Q: What does DFT-PBE give for tetragonal PbAlAsSe (space group P4/mmm) (at the lattice parameters of SnAlAsSe)?
A: The avg. NN distance rNN is 2.831 Å and the ⟨d⟩ from the Pb site to its 6 NNs is 2.845 Å.

Q: What does HSE06@PBE give for monoclinic GaAl5P6 (space group Cm) (uniaxial [010] strain of -1.6%)?
A: The theoretical minimum direct energy gap is 2.422 eV.

Task: estimate the DFT-PBE result for orthorhombic Lu2Ru3Si5 (space group Ibam) (at the lattice parameters of Lu2Co3Si5).
Answer: avg. NN distance rNN 2.392 Å and mean distance between the Ru site and its first-shell neighbors 2.371 Å

Q: What does vdW-DF-cx give for tetragonal Sr2TiNbO6 (space group P4/mmm) (under biaxial strain of -1% in the (001) plane)?
A: The density of states N(E) averaged over approximately EF ± 0.2 eV is 0.197 states/eV per atom.

Q: What does RPBE+SOC give for zinc-blende CdSe?
A: The theoretical Eg is 0.54 eV.
When it is measured, the band gap is 1.7 eV (sphalerite, 300 K, direct).

Q: What does DFT-PBEsol give for cubic perovskite CsPbI3 (2 GPa) (remark: without LO-TO splitting)?
A: The maximum zone-center phonon frequency (no LO-TO splitting) is 113 cm⁻¹.

Task: estimate the DFT-r2SCAN result for Pb2SiC (space group Cm).
Answer: crystallographic density Dx 7.967 g/cc, avg. NN distance rNN 2.205 Å, cell length a 11.76 Å, lattice parameter b 3.674 Å, c 8.962 Å and angle between the a and c axes of the conventional cell 101.8 degrees

Q: What does PET-OMat-S (machine-learned potential) give for K2TaNbO6 (space group P4/mmm) (remark: without LO-TO splitting)?
A: The maximum zone-center phonon frequency (no LO-TO splitting) is 790 cm⁻¹.

Q: What does PBE0@PBE give for monoclinic BeCd2HgTe4 (space group Pm) (under biaxial strain of +0.75% in the (010) plane)?
A: The theoretical minimum direct energy gap is 1.886 eV.

Task: estimate the GFN1-xTB (tight binding) result for anti-rutile Ti2N (under biaxial strain of -1.6% in the (001) plane).
Answer: strain energy per atom 5.326 meV/atom and direction-averaged in-plane stress σip (positive for tension) -4.494 GPa

Q: What does DFT-r2SCAN give for monoclinic RhBi2 (space group P2_1/c)?
A: The shortest Rh–neighbor distance in the first coordination shell is 2.694 Å and the d_max from Rh to its first coordination shell is 2.792 Å.

Task: estimate the PET-MAD-S 1.6 (machine-learned potential) result for tetragonal TlInAs2 (space group P4/mmm).
Answer: enthalpy of formation 0.09 eV/atom

Task: estimate the PBE+D3(BJ) result for hexagonal AlBNP (space group P-6m2) ([1-100]–[11-20] shear strain: +3%).
Answer: minimum optical phonon frequency ω_min at the Γ point (imaginary modes negative) 50.50 cm⁻¹

Q: What does DFT-PBE give for zinc-blende SiSn (uniaxial [111] strain of +1%)?
A: The cell length a is 6.082 Å, the crystallographic density Dx is 4.335 g/cc, the avg. NN distance rNN is 2.630 Å, the shortest Si–neighbor distance in the first coordination shell is 2.630 Å, the d_max from Si to its first coordination shell is 2.643 Å and the average Poisson strain is -0.170 %.

Task: estimate the B3LYP result for cubic HgS (space group F-43m) (at the lattice parameters of HgSe).
Answer: theoretical Eg 0.54 eV
Measurements on HgS (F-43m) find an optical gap of 0.54 eV (film, absorption edge from transmission and reflection).

Q: What does DFT-PBE give for tetragonal Sr2TiPbO6 (space group P4/mmm) (remark: doubtful)?
A: The orientationally averaged effective hole mass (harmonic average) is 0.535 m₀.

Task: estimate the DFT-PBEsol result for trigonal AgGaSe2 (space group P3m1) (at the lattice parameters of AgInSe2) (remark: doubtful).
Answer: average band velocity magnitude at EF 2.401 10⁵ m/s

Task: estimate the DFT-PBEsol result for tetragonal TaVSe5 (space group I4mm) (4 GPa).
Answer: density of states N(E) averaged over approximately EF ± 0.2 eV 0.617 states/eV per atom

Q: What does HSE06@PBE give for a 2D form of GeS (both in-plane lattice constants changed by -3%)?
A: The E_vac − E_VBM is 5.01 eV.

Q: What does MACE-MPA-0 (machine-learned potential) give for orthorhombic La2AgPbSi2 (space group Imm2)?
A: The atomic volume is 25.5 Å3/atom.

Q: What does SCAN give for triclinic La3Y3TaNbO14 (space group P1) (under biaxial strain of +1.6% in the (001) plane) (remark: doubtful)?
A: The average electron effective mass is 1.76 m₀.

Task: estimate the HSE06@PBE result for trigonal Ga4TeSe2S (space group P3m1) (under biaxial strain of -1.2% in the (0001) plane).
Answer: theoretical Eg 1.25 eV

Task: estimate the DFT-PBEsol result for tetragonal Sr2HfZrO6 (space group P4/m).
Answer: enthalpy of formation -3.45 eV/atom

Q: What does DFT-PBEsol give for a 2D form of PbO (uniaxially strained by +2% along a shortest lattice vector, transverse dimensions unchanged)?
A: The strain energy per atom is 1.929 meV/atom and the uniaxial membrane stress (negative in compression) is 1.133 N/m.

Q: What does PET-OMAD-S (machine-learned potential) give for ZnIn2Se4 (space group I-4) (+2% biaxial strain in the (001) plane)?
A: The atomic volume is 26.9 Å3/atom.
In experiments on unstrained ZnIn2Se4 (I-4), the volume is 26.60 Å³/atom (diffraction).

Q: What does DFT-PBEsol give for tetragonal Ge2SnTiO6 (space group P4mm)?
A: The atomic volume is 12.8 Å3/atom.

Q: What does DFT-PBE give for cubic Ba2SnTiO6 (space group Fm-3m) (under biaxial strain of -1% in the (001) plane)?
A: The atomic volume is 13.6 Å3/atom.

Task: estimate the CHGNet 0.3.0 (machine-learned potential) result for rhombohedral LaY3O6 (space group R3) (under biaxial strain of -0.5% in the (0001) plane).
Answer: strain energy per atom 0.481 meV/atom and direction-averaged in-plane stress σip (positive for tension) -0.995 GPa

Q: What does DFT-PBEsol give for trigonal CaZn2S2Se (space group P3m1)?
A: The atomic volume is 23.6 Å3/atom.

Task: estimate the PBE0@PBE result for Ga3AlO6 (space group Cm) (at 6 GPa).
Answer: theoretical Eg 5.49 eV
As measured, Al0.5Ga1.5O3 (alloy, monoclinic beta, C2/m) has a band gap of 5.15 eV (film, XPS energy loss onset).

Q: What does PBE+U give for monoclinic Bi3MnNbO9 (space group P2_1)?
A: The cell length a is 5.438 Å, the lattice parameter b is 5.495 Å, the c is 12.92 Å and the angle between the a and c axes of the conventional cell is 100.9 degrees.

Task: estimate the DFT-PBE result for rutile-type WO2.
Answer: atomic volume 11.3 Å3/atom
Experiment gives WO2 (P21/c) a volume of 11.09 Å³/atom (diffraction).